Calculated properties

ZrTiGeSi$_{3}$ (#5), -3% biaxial strain in the (001) plane, other dimensions held
functional: DFT (PBE)
density of states N(E) averaged over approximately E$_{F}$ ± 0.2 eV: 0.353 states/eV per atom
strain energy per atom: 29.58 meV atom⁻¹
⟨σ$_{∥}$⟩ (tension positive): -10.73 GPa

La$_{6}$CdInC$_{2}$ (#123), +0.8% biaxial strain in the (110) plane
functional: DFT (PBEsol)
density of states N(E) averaged over approximately E$_{F}$ ± 0.2 eV: 1.013 states/eV per atom
strain energy per atom: 1.137 meV atom⁻¹
⟨σ$_{∥}$⟩ (tension positive): 0.826 GPa

TlAuS$_{2}$ (#194)
functional: DFT (PBEsol)
volume per atom: 20.5 Å³/atom

BaCd$_{2}$P$_{2}$ (#164), at 6 GPa
functional: HSE06@PBE
computed band gap E$_{g}$: 1.51 eV
lab value: BaCd2P2 (P-3m1) at ambient pressure: band gap 1.46 eV (powder, photoluminescence)

CdSnO$_{2}$ (#99), at 1 GPa
functional: CHGNet 0.3.0+D3(BJ) (machine-learned potential)
remark: doubtful: it relaxed to a cell whose proportions differ from the given one's by over 8%
volume per atom: 15.2 Å³/atom

B2 TiRh (#221)
functional: LAK
density of states N(E) averaged over approximately E$_{F}$ ± 0.2 eV: 1.433 states/eV per atom
ΔE (vs. P$\bar{6}$m2 phase): -282.1 meV atom⁻¹

Tl2Ga2SeTe3 (Pma2)
functional: PET-OMAD-S (machine-learned potential)
volume per atom: 28.5 Å³/atom

CdHgZn$_{3}$Te$_{5}$ (#8)
functional: Stillinger-Weber (force field)
remark: without LO-TO splitting
maximum zone-center phonon frequency (no LO-TO splitting): 269 cm^-1